1. GeSiO4 [P-421m], (100) surface, 8.7 Å film: GGA-PBEsol ionization energy 8.21 eV
2. MgTe3(100) [P-421m, No. 113], film 7.8 angstroms in thickness: r²SCAN (remark: doubtful: the cells may differ in a second way, such as a distortion that only some of them made, so their differences needn't come from the stated change) calculated band gap 0.50 eV
3. barium sulfide(11-20) [P63/mmc, No. 194], film 8.7 angstroms in thickness: GGA-PBEsol surface energy 0.62 J/m2
4. B27 titanium monosilicide(001), film 12.5 angstroms in thickness: GGA-PBE calculated band gap 0.00 eV; vs observed: bulk TiSi (Pnma): band gap 0 eV (metallic, no gap)
5. InAl2Sb3 [I-4m2, No. 119]: GGA-PBEsol volume 31.0 Å³/atom
6. VWO4 [Pc, No. 7]: GGA-PBEsol density of states within about 0.4 eV of the Fermi level 0.387 states/eV per atom, spin polarisation near the Fermi level 5.02 %, largest spin moment on one atom 1.838 μB
7. Bi3SbS6 [Cm]: r2SCAN+D3(BJ) (remark: doubtful: the cell and its end members may not have kept one structure) energy of mixing from Sb2S3 and Bi2S3 in the C2/m structure 8.476 meV/atom
8. MoPt2-type VPt2(001), film 16.8 angstroms in thickness: GGA-PBE work function 5.23 eV
9. MgZnTe2 [Pmc21], (110) surface, 3.9 Å film: HSE06@PBE calculated smallest direct gap 3.219 eV
10. Li4AgCuSb2(11-20) [R3m, No. 160], film 9.2 angstroms in thickness: SevenNet-l3i5 (machine-learned potential) surface energy 0.38 J/m2
11. RuO2 [P42/mnm], (001) surface, 6.2 Å film: GGA-PBE work function 4.53 eV; vs observed: RuO2 (P42/mnm): work function 5 eV
12. SnBiSbTe4 [R3m, No. 160], 2D slab, 2-layer slab: DFT-LDA electron affinity 4.54 eV
13. zinc-blende gallium nitride(110) [F-43m, No. 216], film 11.3 angstroms in thickness: DFT-LDA ionization energy 5.99 eV; vs observed: GaN (P63mc): ionisation energy 7.5 eV (p-type; sum of electron affinity and band gap)
14. L12 PdNi3 [Pm-3m]: AM05 net magnetic moment 0.60 μB/atom; vs observed: Ni0.75Pd0.25 (alloy, Fm-3m): saturation moment per atom 0.59 μB
15. WMo(010) [Cmmm, No. 65], film 9.0 angstroms in thickness: GGA-PBEsol (remark: doubtful: it includes the strain energy of another functional's geometry) surface energy 3.49 J/m2
16. Sn4Ge3Si5 [Cm, No. 8], neutral silicon vacancy (VSi) (site 1 of 5), 36 atoms per supercell: PBE0 (remark: doubtful: the step to a band edge, which was taken from another method's bands, may not hold here) calculated gap between filled and empty levels 0.000 eV
17. InGaN2 [Cm, No. 8], neutral interstitial gallium (Ga_i), 36 atoms per supercell: r²SCAN largest shift of a host atom 0.243 Å
18. Si2GeSn [P-6m2, No. 187]: GGA-PBE (remark: doubtful) density of states within about 0.4 eV of the Fermi level 0.119 states/eV per atom
19. Ga4TeSe3 [P2/m, No. 10]: SevenNet-0+D3(BJ) (machine-learned potential) volume 25.9 Å³/atom
20. wurtzite cadmium selenide(11-20), film 6.4 angstroms in thickness: GGA-PBEsol calculated band gap 1.76 eV; vs observed: bulk CdSe (hexagonal, P63mc): band gap 1.7 eV
21. PbHgSe2 [R3m, No. 160], 2D slab, 1L nanosheet: DFT-LDA cleavage energy 0.23 J/m2
22. WMoS3Te, sheet: r²SCAN (remark: doubtful) ionization energy 6.14 eV
23. TiMoC [P3m1], (11-20) surface, 7.5 Å film: RPBE work function 2.87 eV
24. ZrTi2N3(10-10) [P-3m1, No. 164], film 5.3 angstroms in thickness: r²SCAN surface energy 2.74 J/m2
25. hcp Hf [P63/mmc], (10-10) surface, 5.5 Å film: GGA-PBEsol mean distance to the nearest neighbour 2.974 Å, distance between the film's outermost nuclei 3.350 Å, shortest distance between two atoms 2.974 Å
26. CoNi3Si8 [Pmmm, No. 47], neutral nickel vacancy (VNi) (site 2 of 2), 24 atoms per supercell: GGA-PBEsol density of states within about 0.4 eV of the Fermi level 0.262 states/eV per atom
27. Hf4CN(010) [Cmmm, No. 65], film 3.8 angstroms in thickness: r2SCAN+rVV10 density of states within about 0.2 eV of the Fermi level 0.928 states/eV per atom
28. B20 cobalt monosilicide(001), film 8.8 angstroms in thickness: optB86b-vdW work function 4.69 eV; vs observed: CoSi (P213): work function 4.87 eV (polycrystal)
29. calcium magnesium silicide(001) [Pnma, No. 62], film 12.4 angstroms in thickness: GGA-PBEsol mean distance to the nearest neighbour 2.773 Å, distance between the film's outermost nuclei 11.10 Å, shortest distance between two atoms 2.652 Å
30. BiSbSe2Te [C2/m, No. 12], 2D slab, 2-layer slab: PBE0@PBE electron affinity 4.35 eV
31. rock-salt hafnium nitride(001), film 6.8 angstroms in thickness: r²SCAN (remark: doubtful: it includes the strain energy of another functional's geometry) surface energy 1.67 J/m2
32. In5P3Sb2 [Imm2, No. 44]: r2SCAN+D3(BJ) (remark: doubtful: it includes the strain energy of another functional's geometry) formation energy -0.27 eV/atom